DFT results

Q: What does SevenNet-l3i5 (machine-learned potential) give for Cu3AuPd6 (C2)?
A: The bulk modulus B is 152 GPa.

Q: What does MACE-MPA-0 (machine-learned potential) give for tetragonal CdMgS2 (P4/mmm)?
A: The bulk modulus B is 76 GPa.

Q: What does MACE-MPA-0 (machine-learned potential) give for tetragonal InCu2Gd2 (P4/mbm)?
A: The bulk modulus B is 69 GPa.

Q: What does DFT (PBEsol) give for Cu2InSn (Pmc21)?
A: The bulk modulus B is 90 GPa.

Q: What does PET-OMat-S (machine-learned potential) give for tetragonal ZrInN2 (P4/mmm) (constrained to the YZrN2 lattice)?
A: The bulk modulus B is 146 GPa.

Q: What does HSE06 hybrid DFT give for cubic copper nitride (Pm-3m)?
A: The bulk modulus B is 117 GPa.
Experiment gives it a bulk modulus of 114 GPa (powder, synchrotron X-ray diffraction in a diamond anvil cell).

Task: estimate the PET-OMat-S (machine-learned potential) result for Rb2KNaCu2P2 (Pm).
Answer: bulk modulus B 22 GPa

Task: estimate the r2SCAN meta-GGA result for orthorhombic GaIn3As3Sb (Amm2) (constrained to the In3GaP3Sb lattice).
Answer: bulk modulus B 79 GPa

Task: estimate the DFT (PBEsol) result for tetragonal PbBaO2 (P4/mmm).
Answer: bulk modulus B 88 GPa

Task: estimate the PET-OMat-S+D3(BJ) (machine-learned potential) result for trigonal SnHf2S5Se (P3m1).
Answer: bulk modulus B 41 GPa

Q: What does PET-OMat-S (machine-learned potential) give for cubic CoMn2Si (F-43m) (remark: doubtful: the cell is unstable against strain in DFT)?
A: The bulk modulus B is 211 GPa.

Task: estimate the r2SCAN meta-GGA result for hexagonal AlPdTi (P6_3/mmc).
Answer: bulk modulus B 149 GPa

Q: What does SevenNet-l3i5 (machine-learned potential) give for hexagonal CdZnCe (P6_3/mmc)?
A: The bulk modulus B is 56 GPa.

Task: estimate the r2SCAN meta-GGA result for tetragonal Pt9FeW2 (P4/mmm).
Answer: bulk modulus B 273 GPa

Task: estimate the SevenNet-l3i5 (machine-learned potential) result for tetragonal CoIr2MgC (P4/mmm).
Answer: bulk modulus B 220 GPa

Q: What does r²SCAN+rVV10 give for rhombohedral Mo2Se3Te (R3m)?
A: The bulk modulus B is 47 GPa.

Task: estimate the r2SCAN meta-GGA result for Co2WGe3 (P-4m2) (on the lattice of Co2WSi3).
Answer: bulk modulus B 269 GPa

Q: What does SevenNet-l3i5+D3(BJ) (machine-learned potential) give for rhombohedral Bi2Sr3S4Te2 (R-3m)?
A: The bulk modulus B is 43 GPa.

Q: What does HSE06 hybrid DFT give for hexagonal Nb3Ta4 (P6/mmm) (constrained to the Ta4V3 lattice)?
A: The bulk modulus B is 309 GPa.

Q: What does r2SCAN meta-GGA give for trigonal Zr6CO2 (P-31m)?
A: The bulk modulus B is 166 GPa.

Q: What does SevenNet-0 (machine-learned potential) give for tetragonal AuKSe2 (P4/mbm)?
A: The bulk modulus B is 13 GPa.

Q: What does HSE06+D3(BJ) give for triclinic C12H18Cd2Cl4N6S2 (P-1)?
A: The bulk modulus B is 13 GPa.

Q: What does r2SCAN meta-GGA give for tetragonal Cu2Y2O5 (P4_2/m)?
A: The bulk modulus B is 161 GPa.

Q: What does PET-OMat-S (machine-learned potential) give for orthorhombic HgAg2GeSeTe3 (Ama2)?
A: The bulk modulus B is 38 GPa.